Calculated properties

Formula  Space group  System  Method  Remark  Vacuum work function [eV]  observed
tetragonal Ir$_2$Cu (101)  No. 140  5.3 Å thick layer  RPBE  -  4.89  -
CoPd  R-3m  (11-20) surface, 5.3 Å film  PBEsol  -  4.63  -
rhombohedral WSTe  No. 160  isolated sheet, 3-layer  vdW-DF  doubtful  3.03  -
NiPt  R-3m  (10-10) surface, 4.6 Å film  PBEsol  -  5.36  -
B2 nickel monoaluminide (110)  No. 221  6.1 Å thick layer  r²SCAN  -  4.84  work function = 4.81 eV (CsCl structure (B2), (110) face, photoemission low-energy cutoff)
vanadium(IV) oxide(R)  -  (100) facet, 9.2 Å thick layer  PBE  -  5.80  VO2 (P21/c): work function = 4.81 eV
Ni$_3$Fe  -  thin (111)-oriented layer, approx. thickness 8 Å, Co instead of the outermost Ni  PBEsol  -  5.17  -
SnPbGe2  R3m  (11-20) surface, 6.7 Å film  PBE  -  4.65  -